DFT results

RbRhUSe₃ in #63
functional: HSE06
calculated band gap E_g: 0.00 eV

Pd₃Te₂ in #155
functional: HSE06
calculated band gap E_g: 0.00 eV

Na2Mn2Cl3F3 in R32
functional: HSE06
calculated band gap E_g: 5.20 eV

LaBiO3 in Pnma
functional: r2SCAN
calculated band gap E_g: 3.26 eV

AgAu₃Sn in #63
functional: HSE06
calculated band gap E_g: 0.00 eV

CaCo₄O₈ in #12
functional: HSE06
calculated band gap E_g: 1.67 eV

Rb₇SmFe₆O₂(PO₄)₈ in #2
functional: HSE06
remark: 4f levels left out
calculated band gap E_g: 3.70 eV

CuGeAsSe in R3m
functional: r2SCAN
calculated band gap E_g: 0.00 eV

shandite-type Ni3Sn2S2 in R-3m
functional: HSE06
calculated band gap E_g: 0.00 eV
experiment: band gap 0 eV (metallic, no gap)

Na₂MnFeF₇ in #74
functional: HSE06
calculated band gap E_g: 2.06 eV

BaTi(PO₄)₂ in #12
functional: HSE06
calculated band gap E_g: 4.45 eV
experiment: BaTi(PO4)2 (phase not stated): band gap 3.8 eV (298 K)

Na₂CuMnBr₆ in #1
functional: HSE06
calculated band gap E_g: 1.74 eV

Li₂HgGa₂Cl₆ in #2
functional: HSE06
calculated band gap E_g: 3.88 eV

Y₁₂Co₅Sb in #71
functional: r2SCAN
calculated band gap E_g: 0.00 eV

PdGeSb in #14
functional: HSE06
calculated band gap E_g: 0.00 eV

BaIrO₂ in #63
functional: HSE06
calculated band gap E_g: 0.00 eV

SrCeV₂O₈ in #119
functional: HSE06
calculated band gap E_g: 3.07 eV

Y₂Cu₂O₅ in #12
functional: HSE06
calculated band gap E_g: 3.11 eV

CuMnFe₄O₈ in #216
functional: r²SCAN+U
calculated band gap E_g: 0.00 eV

Y₂CrRuO₇ in #74
functional: r²SCAN+U
calculated band gap E_g: 0.00 eV

KTl₂OsCl₈ in #10
functional: r²SCAN+rVV10
calculated band gap E_g: 0.27 eV

C12H9Br2IN2Zn in P-1
functional: HSE06
calculated band gap E_g: 2.61 eV

NiMoO(PO₄)₂ in #62
functional: HSE06
calculated band gap E_g: 2.29 eV

Rb₂LaGdO₄ in #164
functional: HSE06
calculated band gap E_g: 5.00 eV